- Al3Mo4 [P6/mmm]: HSE06 mean atomic volume 14.7 A^3/atom
- O6ScY3 [R-3]: MACE-MPA-0 (machine-learned potential) mean atomic volume 14.5 A^3/atom
- ordered Hg0.8Zn0.2S [I-4m2], +1% uniaxial strain parallel to [100]: GGA-PBEsol mean atomic volume 24.1 A^3/atom
- L10 FePt [P4/mmm], +2% uniaxial strain along [100]: r2SCAN-L mean atomic volume 14.1 A^3/atom [experiment: unstrained FePt (P4/mmm): volume 13.70 Å³/atom (diffraction)]
- LiLuZn [P-62m]: GGA-PBEsol mean atomic volume 19.3 A^3/atom
- HfO6Sc2Sr [R-3]: TM mean atomic volume 15.1 A^3/atom
- BeHg2MgTe4 [P-4m2]: WC mean atomic volume 30.8 A^3/atom
- Ba2O4V [I4/mmm], +3% (100) biaxial strain: HSE03 mean atomic volume 15.7 A^3/atom